{"formula": "Cd3Zn3SeTe5", "sg": "P2/m, No. 10", "case": "pressurized to 3 GPa", "xc": "r2SCAN meta-GGA", "volume [Å³/atom]": 24.0}
{"formula": "Ni7Al2", "sg": "P-3m1, No. 164", "xc": "PET-OMat-S (machine-learned potential)", "lowest optical phonon at the zone centre (negative if imaginary) [cm⁻¹]": 98.84}
{"formula": "TiAg2Al", "sg": "P4/mmm, No. 123", "xc": "HISS", "density of states within about 0.2 eV of the Fermi level [states/eV per atom]": 0.340, "spin polarisation near the Fermi level [%]": 2.38, "shear modulus (Hill average) [GPa]": 33.38, "Young's modulus (Hill average) [GPa]": 89.90, "elastic constant C11 [GPa]": 157.8, "elastic constant C12 [GPa]": 46.55}
{"formula": "TiNi3", "sg": "Pmmn", "xc": "DFT (PBEsol)", "volume [Å³/atom]": 11.3, "experimental value": "TiNi3 (P63/mmc): volume = 11.67 Å³/atom (diffraction)"}
{"formula": "Co2Se3", "sg": "P21/m", "xc": "r2SCAN meta-GGA", "density [g/cm³]": 6.809, "mean distance to the nearest neighbour [Å]": 2.347, "lattice constant a [Å]": 6.134, "lattice constant b [Å]": 3.495, "lattice constant c [Å]": 8.287, "β of the conventional cell [°]": 103.1}
{"formula": "Mn2Cd5Ga", "sg": "Pbam, No. 55", "xc": "MS0", "density of states within about 0.4 eV of the Fermi level [states/eV per atom]": 0.460, "spin polarisation near the Fermi level [%]": -33.39, "largest spin moment on one atom [μB]": 4.020}
{"formula": "ZrS2O8", "sg": "C2/m, No. 12", "xc": "r2SCAN+rVV10", "density [g/cm³]": 3.429, "mean distance to the nearest neighbour [Å]": 1.524, "lattice constant a [Å]": 9.643, "lattice constant b [Å]": 5.914, "lattice constant c [Å]": 4.936, "β of the conventional cell [°]": 102.9, "experimental value": "ZrS2O8 (α, Pnma): density = 3.68 g/cm³ (single crystal, X-ray density, X-ray diffraction)"}
{"formula": "orthorhombic GeS", "sg": "Pnma", "case": "+5.4% shear strain between [100] and [010]", "xc": "MS2", "remark": "doubtful", "electron effective mass [m_e]": 0.38}
{"formula": "CrMnPt4Al2", "sg": "P4/mmm", "xc": "r2SCAN meta-GGA", "remark": "not the ground state", "volume [Å³/atom]": 14.6}
{"formula": "MgZnSe2", "sg": "Pmc21", "xc": "DFT (PBEsol)", "volume [Å³/atom]": 24.2}
{"formula": "Ti8NiZn3", "sg": "P4/mmm", "xc": "MS1", "density of states within about 0.4 eV of the Fermi level [states/eV per atom]": 0.787}
{"formula": "CaWMnP2", "sg": "I-4m2, No. 119", "case": "-2% [100] uniaxial strain", "xc": "DFT (PBEsol)", "magnetic moment [μB/atom]": 0.45}
{"formula": "Ba2SrRuO6", "sg": "R-3, No. 148", "xc": "sX-LDA", "magnetic moment [μB/atom]": 0.20}
{"formula": "TaMo2C2", "sg": "R-3m", "xc": "SevenNet-l3i5 (machine-learned potential)", "remark": "without LO-TO splitting", "highest zone-center phonon [cm-1]": 604}
{"formula": "RhPd4Zn5", "sg": "P4/mmm, No. 123", "case": "+1% [001] uniaxial strain", "xc": "r2SCAN meta-GGA", "mean transverse strain [%]": -0.361}
{"formula": "Au5Co", "sg": "Cmmm, No. 65", "case": "ferromagnetic", "xc": "DFT (PBEsol)", "volume [Å³/atom]": 16.1}
{"formula": "NiCoPd3Al", "sg": "P-6m2, No. 187", "case": "in the unit cell of NiAuPd3Al", "xc": "LDA+SOC", "density of states within about 0.2 eV of the Fermi level [states/eV per atom]": 1.254, "largest spin moment on one atom [μB]": 1.908, "largest orbital moment on one atom, in size [μB]": 0.155}
{"formula": "Sr3PtIn3Sn2", "sg": "P-62m, No. 189", "case": "-0.5% [0001] uniaxial strain", "xc": "r2SCAN meta-GGA", "volume [Å³/atom]": 27.8}
{"formula": "Mo2P3", "sg": "C2/m, No. 12", "xc": "PET-OMat-S (machine-learned potential)", "volume [Å³/atom]": 15.7}
{"formula": "ZnGa2S2TeSe", "sg": "P1, No. 1", "case": "+0.8% [001] uniaxial strain", "xc": "RS-DDH", "onset of strong absorption (10 per μm) [eV]": 3.162, "reflectance at 589 nm [%]": 22.32, "refractive index at 589 nm": 2.791, "extinction coefficient at 589 nm": 0.000, "refractive index at 193 nm": 2.459, "extinction coefficient at 193 nm": 2.104}
{"formula": "CaBi2TiO6", "sg": "R3, No. 146", "xc": "r2SCAN meta-GGA", "formation energy [eV/atom]": -2.34}
{"formula": "RbEuSe2", "sg": "R-3m, No. 166", "xc": "SevenNet-0 (machine-learned potential)", "formation energy [eV/atom]": -1.49}
{"formula": "In5GaP4Sb2", "sg": "Pm, No. 6", "xc": "BEEF-vdW", "formation energy [eV/atom]": -0.16}
{"formula": "HfTi4MoSi4", "sg": "P4/m", "case": "+2.4% uniaxial strain along [110]", "xc": "OFR2", "density of states within about 0.2 eV of the Fermi level [states/eV per atom]": 0.467}
{"formula": "Lu2Pt5Si2", "sg": "P4/mmm", "xc": "rev-vdW-DF2", "formation energy [eV/atom]": -1.06}
{"formula": "NaWF6", "sg": "Fm-3m, No. 225", "xc": "DFT (PBEsol)", "remark": "doubtful: a missing or small moment may come from starting with too little spin, or none", "formation energy [eV/atom]": -2.65, "experimental value": "NaWF6 (phase not stated): formation enthalpy = -2211 kJ/mol (single crystal)"}
{"formula": "lacunar spinel Nb4GaS8", "xc": "vdW-DF-cx", "density of states within about 0.4 eV of the Fermi level [states/eV per atom]": 0.516}
{"formula": "Sn4SiC3", "sg": "P-6m2, No. 187", "xc": "r2SCAN meta-GGA", "remark": "doubtful: it includes the strain energy of another functional's geometry", "formation energy [eV/atom]": 1.44}
{"formula": "La2IrIn8", "sg": "P4/mmm, No. 123", "case": "+2% [110] uniaxial strain, lateral dimensions fixed", "xc": "PET-MAD-S 1.6 (machine-learned potential)", "energy relative to the unstrained cell [meV/atom]": 2.898, "uniaxial stress, positive in tension [GPa]": 1.849}
{"formula": "YPt3Ge", "sg": "P4mm, No. 99", "xc": "HSE06 hybrid DFT", "lowest optical phonon at the zone centre (negative if imaginary) [cm⁻¹]": 82.66}
{"formula": "Au7Ag2In2", "sg": "C2/m, No. 12", "case": "-0.5% [001] uniaxial strain", "xc": "r2SCAN meta-GGA", "volume [Å³/atom]": 19.3}
{"formula": "Ti5Al2C3", "sg": "R-3m, No. 166", "case": "+1% (11-20) biaxial strain", "xc": "r2SCAN meta-GGA", "strain normal to the (11-20) plane [%]": -0.383}